First-principles data

Experimentally, AgBr (Fm-3m) has a C44 of 7.2 GPa (single crystal, 293 K, ultrasonic).
Q: What does revPBE+D3 give for B1 AgBr?
A: The single-crystal elastic constant C33 is 78.4 GPa, the single-crystal elastic constant C44 is 5.5 GPa and the single-crystal elastic constant C66 is 5.5 GPa.

Task: estimate the optB88-vdW result for GeIn2Na2Se6 (Cc, #9).
Answer: lattice constant a 12.849 Å, unit-cell parameter b 8.141 Å, lattice constant c 12.974 Å and β 109.09 degrees

Experiment gives ClLi (Fm-3m) a highest zone-centre phonon of 201 cm⁻¹ (film, far-infrared transmission).
Task: estimate the BLYP result for B1 ClLi (remark: without LO-TO splitting).
Answer: highest optical phonon frequency at Γ 116 cm⁻¹

Measurements on Lu2O3 (Ia-3) find a bulk modulus of 139 GPa (293 K).
Q: What does HSEsol give for cubic Lu2O3?
A: The bulk elastic modulus is 169 GPa.

When CaO4W (I41/a) is measured, a = 5.243, c = 11.376 Å (scheelite, single crystal, single-crystal X-ray diffraction).
Q: What does optB88-vdW give for CaO4W (I41/a, #88)?
A: The lattice constant a is 5.255 Å and the lattice constant c is 11.378 Å.

Experiment gives Sr (Fm-3m) a volume of 56.32 Å³/atom (diffraction).
Q: What does LAK give for Sr (Fm-3m)?
A: The V/N is 57.2 A^3/atom.

Q: What does r²SCAN give for Bi2ZnB2O7 (Pba2)?
A: The E_f is -1.93 eV/atom.

Task: estimate the LAK result for Ba3Dy2P4S16 (Pbcn, #60).
Answer: E_f -1.39 eV/atom

As measured, MnP4 (P-1) has a volume of 14.61 Å³/atom (diffraction).
Task: estimate the revPBE+D3 result for 2-MnP4.
Answer: V/N 13.8 A^3/atom

In the lab, CCdO3 (R-3c) shows a bulk modulus of 97 GPa (calcite structure, powder, 300 K, high-pressure energy-dispersive XRD).
Task: estimate the HSEsol, Reuss's bound, as under hydrostatic pressure result for otavite (CCdO3).
Answer: bulk elastic modulus 104 GPa

Q: What does vdW-DF3-opt2 give for CuFeSe2 (P-42m, #111)?
A: The E_f is -0.25 eV/atom.

Measurements on OsTe2 (Pa-3) find a volume of 21.81 Å³/atom (diffraction).
Q: What does RPBE give for OsTe2 (Pa-3, #205)?
A: The V/N is 23.0 A^3/atom.